First-principles data

With PBE0@PBE, we obtain for AlInGaPSb2(110) (C222_1) (5.7 Å thick film) a calculated VBM–CBM gap of 1.83 eV. Calculations on a tin dopant on an arsenic site in lithium iron arsenide (LiFeAs) (P4/nmm) (1 of 8 replaced) with PBEsol (remark: doubtful) yield a substitution energy E_sub of 1.38 eV. Calculations on ordered Sc0.6Al0.4N (C2/m) with HSEsol yield a calculated largest energy gap near the Fermi level of 1.605 eV and a calculated HOMO-LUMO gap of 1.605 eV. Calculations on D022 VNi3 with PBEsol yield a ΔEf of -0.27 eV/atom. Calculations on CoCuSi4(11-20) (R-3m) (5.8 Å thick film) with PBEsol yield a vacuum work function of 5.00 eV. Calculations on ferroelectric sodium nitrite(100) (8.9 Å thick film) with LAK yield a conduction band minimum below the vacuum level of 3.10 eV. With PET-OMat-S (machine-learned potential), we obtain for Co2NiAl (I4/mmm) a ΔEf of -0.25 eV/atom. With LDA, we obtain for a nanosheet of ordered BiSbSe0.5Te2.5 (C2/m) (number of layers: 2) a calculated VBM–CBM gap of 0.43 eV. Calculations on a nanosheet of SnSSe (P3m1) (number of layers: 2) with LDA yield an ionization potential of 6.43 eV. Calculations on AgAuCu3Al5 (Cm) with PBE yield a DOS near EF (about ±0.4 eV) of 0.229 states/eV per atom and an energy relative to the composition-weighted average of Au2Cu3Al5 and Ag2Cu3Al5 in their C2/m forms of -0.670 meV atom⁻¹. Calculations on NbW2MoS8 (P-6m2) with optB88-vdW yield a ΔEf of -1.14 eV/atom. Calculations on a sheet of GaAlO3 (R3m) (1 layer) with HSE06+D3(BJ) yield a calculated lowest direct bandgap of 3.755 eV. Measurements on GaAlO3 (alloy, R-3c) find a band gap of 6.45 eV (film, XPS energy-loss onset). With PBE, we obtain for Zr3Ga2(100) (P4/mbm) (3.6 Å thick film) a DOS near EF (about ±0.2 eV) of 1.515 states/eV per atom. With PET-OMat-S+D3(BJ) (machine-learned potential), we obtain for ordered Sb2S1.5Se0.5Te (Pm) a mean atomic volume of 27.0 Å³/atom. With PBE+D3, we obtain for a nanosheet of antimony(III) telluride (Sb2Te3) (R-3m) (1-layer-thick film) a conduction band minimum below the vacuum level of 4.21 eV. With PBEsol+D3(BJ)-ATM, we obtain for zinc-blende aluminum arsenide(110) (22.3 Å thick film) a conduction band minimum below the vacuum level of 4.53 eV. Experiment gives AlAs (F-43m) an electron affinity of 3.5 eV (approximate value).